Calculated properties

Calculations on Br_S in a sheet of YZnPS (on 1 of 8 sublattice sites) with r²SCAN+D3(BJ)-ATM yield a theoretical largest gap near E_F of 1.195 eV and a theoretical energy of the lowest unoccupied state relative to the highest occupied state of 0.000 eV.
With DD-r²SCANH, we obtain for monoclinic strontium orthosilicate a theoretical largest gap near E_F of 8.180 eV and a theoretical energy of the lowest unoccupied state relative to the highest occupied state of 8.180 eV.
Measurements on ZnGeP2 (I-42d) find a band gap of 2.0 eV (single crystal, absorption edge and electroreflectance). Calculations on chalcopyrite-type zinc germanium phosphide with SG4 yield a theoretical largest gap near E_F of 1.056 eV and a theoretical energy of the lowest unoccupied state relative to the highest occupied state of 1.056 eV.
Calculations on a neutral Ba vacancy in Ba2CdSe2F2 in P-4m2 (28-atom cell) with vdW-DF (remark: doubtful) yield a theoretical largest gap near E_F of 2.385 eV.
With r²SCANh, we obtain for RaAg2SnS4 in #23 a theoretical largest gap near E_F of 1.525 eV and a theoretical energy of the lowest unoccupied state relative to the highest occupied state of 1.525 eV.
Calculations on a vanadium substitutional on Nb in cation-ordered rocksalt lithium orthoniobate (on 1 of 4 sublattice sites) with DD-r²SCANH yield a theoretical largest gap near E_F of 5.397 eV and a theoretical energy of the lowest unoccupied state relative to the highest occupied state of 5.397 eV.
With HSE06 hybrid DFT, we obtain for ordered Rb1.5K0.5ZnSn in #6 a theoretical largest gap near E_F of 0.767 eV and a theoretical energy of the lowest unoccupied state relative to the highest occupied state of 0.767 eV.
Measurements on SbTeI (phase not stated) find an optical gap of 1.25 eV (along c, E parallel to c). Calculations on SbTeI (antimony telluroiodide) in #12 with DFT-LDA yield a theoretical largest gap near E_F of 0.654 eV and a theoretical energy of the lowest unoccupied state relative to the highest occupied state of 0.654 eV.